DFT results

CaBiBr₂ [R3̄m] was studied in r2SCAN+rVV10, where its mass per unit volume equals 4.93 g/cm^3.

Within a learned potential, Y₃AlO₆ [Cmc2₁] is found to have an energy above this phase of the lowest-lying other polymorph found by crystal structure prediction (both optimised with a machine-learned force field) of 47 meV/atom.

Sr₂NbMoO₆ [P2₁/c] was studied in r2SCAN+U, where its formation energy per atom equals -3.03 eV per atom.

BaAu₂Se₂ [Fmmm] was studied in r2SCAN+rVV10, where its average volume per atom equals 26.1 Å³ per atom.

Pb2Bi2O4S [P2/m] was studied in rev-vdW-DF2, where its formation energy per atom equals -1.02 eV per atom.

double perovskite Ba₂MnWO₆ [Fm3̄m] was studied in GGA-PBE, where its formation energy per atom equals -2.45 eV per atom.

Within r2SCAN+U, CaLaCoO4 [Cmmm] is found to have a formation energy per atom of -2.72 eV per atom.

Within r²SCAN, FeNiRh₃Sn [I4/mmm] is found to have a formation energy per atom of -0.25 eV per atom.

Within GGA-PBE, V2BAs [P63/mmc] is found to have a net spin moment of 0.00 Bohr magnetons per atom.

Within the RPA on the volume (on PBEsol's orbitals), LiAuF2 [R-3m] is found to have a V0 (RPA) of 12.06 Å³ per atom.

Within r²SCAN, Be₃OF₄ [Amm2] is found to have a mass per unit volume of 2.65 g/cm^3, an energy above the lowest-energy combination of other phases of 38 meV/atom and an atomisation energy per atom of 5.53 eV per atom.

Within r²SCAN, Rb₂WNF₅ [Cm] is found to have a net spin moment of 0.00 Bohr magnetons per atom.

Within r2SCAN+rVV10, Rb3TbI6 [C2] is found to have a mass per unit volume of 3.80 g/cm^3 and an energy above the lowest-energy combination of other phases of 50 meV/atom.

Within PBE0, BaMg(CO3)2 [R-3c] is found to have an average volume per atom of 12.3 Å³ per atom. Measurements on BaMg(CO3)2 (R32) find a volume of 12.19 Å³/atom (diffraction).

Within r²SCAN, V₂H [P4₂/mnm] is found to have an average volume per atom of 9.6 Å³ per atom.

Within r2SCAN+rVV10, Rb₂Mo₆Se₃S₃ [P6̄] is found to have a mass per unit volume of 5.60 g/cm^3, an energy above the lowest-energy combination of other phases of 2 meV/atom, an atomisation energy per atom of 4.82 eV per atom and a total density of states (TDOS) at EF of 0.01 per eV per atom.

Rh₂VIn [Fm3̄m] was studied in GGA-PBE, where its average volume per atom equals 15.5 Å³ per atom.

Within RPBE against the same mixture, La2H3Se [P-3m1] (compare: mixture) is found to have a RPBE energy relative to the mixture of competing phases of 61 meV/atom.

Within HSE06+D3, SbSeBr [Pnma] is found to have a calculated band-gap energy of 1.81 eV. As measured, SbSeBr (Pnma) has a band gap of 1.84 eV (SbSI type).

CsHgCl₃ [I4/mcm] was studied in r2SCAN+rVV10, where its formation energy per atom equals -1.50 eV per atom.

Ba2PbTeO6 [I4/m] was studied in HSE, where its formation energy per atom equals -1.91 eV per atom.

KCdInAs₂ [I4̄m2] was studied in HSE, where its calculated band-gap energy equals 0.53 eV.

Within GGA-PBE, β-MnS [F-43m] is found to have a formation energy per atom of -0.62 eV per atom. In the lab, it shows a formation enthalpy of -47.6 kcal/mol (β, sphalerite, 298 K).

KMnSe₂ [I4̄m2] was studied in GGA-PBE, where its formation energy per atom equals -0.68 eV per atom.